Calculated properties

ordered In$_{0.375}$Al$_{0.625}$P$_{0.125}$As$_{0.875}$ (Pm), neutral indium vacancy defect (site 2 of 3), 32-atom simulation cell by DFT-HSE06 → computed widest gap near the Fermi level 0.997 eV, computed gap between filled and empty levels 0.000 eV
Th3N4 (R-3m), neutral Th vacancy (4-fold site), 28-atom cell by DFT-HSE06 → computed widest gap near the Fermi level 2.627 eV, computed gap between filled and empty levels 0.000 eV; vs experiment: undoped Th3N4 (R-3m): band gap = 1.7 eV
ZnSiO3 (Ibam), Sb substituting for Si, 1 in 12 by DFT-HSE06 → computed widest gap near the Fermi level 2.542 eV, computed gap between filled and empty levels 2.043 eV, net spin moment of the cell 1 μB, largest spin moment on one atom 0.200 μB
Rb$_2$PbO$_3$ (Pnma), tin atom occupying a lead lattice site, 1 of 4 replaced by DD-RSH-CAM → computed widest gap near the Fermi level 4.400 eV, computed gap between filled and empty levels 4.400 eV
LiLa$_2$FeO$_6$ (R$\bar{3}$), bismuth atom occupying a lithium lattice site, 1 of 4 replaced by vdW-DF (remark: not the ground state; doubtful) → computed widest gap near the Fermi level 0.255 eV
cubic zirconium vanadate (Pa$\bar{3}$), iridium atom occupying a zirconium lattice site, 1 of 4 replaced by HSEsol → computed widest gap near the Fermi level 1.226 eV, computed gap between filled and empty levels 0.938 eV, net spin moment of the cell 1 μB, largest spin moment on one atom 0.529 μB; vs experiment: undoped ZrV2O7 (Pa-3): optical gap = 2.05 eV (ceramic, 298 K, UV-vis absorption)
ordered Sc$_{0.125}$In$_{0.375}$Al$_{0.5}$N (P3m1) by MS-B86bl → computed widest gap near the Fermi level 0.945 eV, computed gap between filled and empty levels 0.945 eV
In$_2$Al$_4$P$_5$As (P3m1) by DFT-PBEsol → computed widest gap near the Fermi level 1.303 eV, computed gap between filled and empty levels 1.303 eV
zirconium silicate (I4$_1$/amd), sulfur atom occupying an oxygen lattice site, 1 of 32 replaced by AM05 → computed widest gap near the Fermi level 3.702 eV, computed gap between filled and empty levels 3.702 eV; vs experiment: undoped ZrSiO4 (body-centred tetragonal, I41/amd): band gap = 6.5 eV (approximate experimental value)
InZnBr3 (P1) by TPSSh → computed widest gap near the Fermi level 3.351 eV, computed gap between filled and empty levels 3.351 eV
Sn3SiO8 (Immm), Bi substituting for Sn (site 1 of 2), 1 in 9 by DFT-r2SCAN → computed widest gap near the Fermi level 0.898 eV, computed gap between filled and empty levels 0.000 eV
AgCuFe$_2$O$_4$ (P$\bar{6}$m2), neutral oxygen vacancy defect (3-fold site), 32-atom simulation cell by r2SCANh (remark: doubtful) → computed widest gap near the Fermi level 0.564 eV
K$_2$NaIrCl$_6$ (I4/m), iodine atom occupying a chlorine lattice site (2-fold site), 1 of 18 replaced by DFT-HSE06 → computed widest gap near the Fermi level 3.136 eV, computed gap between filled and empty levels 3.136 eV
HfGe$_2$Si$_3$N$_8$ (C2/m) by DFT-HSE06 → computed widest gap near the Fermi level 2.533 eV, computed gap between filled and empty levels 2.533 eV
ordered In$_{0.75}$Al$_{0.25}$N (Pmm2), lead atom occupying an indium lattice site (site 2 of 2), 1 of 12 replaced by DFT-HSE06 (remark: doubtful) → computed widest gap near the Fermi level 0.833 eV
Cd5S2SeTe2 (Cm), neutral Se-on-S antisite (site 1 of 2), 30-atom cell by DD-RSH-CAM → computed widest gap near the Fermi level 1.385 eV, computed gap between filled and empty levels 1.385 eV
stibnite antimony trisulfide by DD-PBE0 → computed widest gap near the Fermi level 1.640 eV, computed gap between filled and empty levels 1.640 eV; vs experiment: band gap = 1.7 eV (orthorhombic stibnite, single crystal, optical absorption)
Al6P3AsSb2 (P3m1), neutral P-on-As antisite, 48-atom cell by DFT-r2SCAN → computed widest gap near the Fermi level 0.514 eV, computed gap between filled and empty levels 0.514 eV
MgAg$_2$InF$_7$ (Imma) by DFT-PBEsol → computed widest gap near the Fermi level 1.213 eV, computed gap between filled and empty levels 1.213 eV
SrBiFeTiO$_6$ (R3), nitrogen atom occupying an oxygen lattice site (next to 1 Fe and 1 Ti), 1 of 24 replaced by r2SCAN+rVV10 (remark: not the ground state) → computed widest gap near the Fermi level 0.625 eV, computed gap between filled and empty levels 0.625 eV
Mg2SiO4 (Fd-3m), Pt substituting for Si, 1 in 8 by DFT-HSE06 → computed widest gap near the Fermi level 2.733 eV, computed gap between filled and empty levels 1.421 eV, net spin moment of the cell 2 μB, largest spin moment on one atom 1.113 μB; vs experiment: undoped Mg2SiO4 (forsterite, Pnma): band gap = 8.8 eV
InGa$_5$P$_6$ (Pmm2), silicon atom occupying a gallium lattice site (site 3 of 3), 1 of 10 replaced by DFT-PBEsol → computed widest gap near the Fermi level 1.076 eV, computed gap between filled and empty levels 0.000 eV
BaLa$_2$S$_4$ (I$\bar{4}$2d), chlorine atom occupying a sulfur lattice site, 1 of 16 replaced by vdW-DF2 → computed widest gap near the Fermi level 2.216 eV, computed gap between filled and empty levels 0.000 eV
K$_2$LiCrF$_6$ (Fm$\bar{3}$m), platinum atom occupying a chromium lattice site, 1 of 4 replaced by OFR2 (remark: doubtful) → computed widest gap near the Fermi level 1.070 eV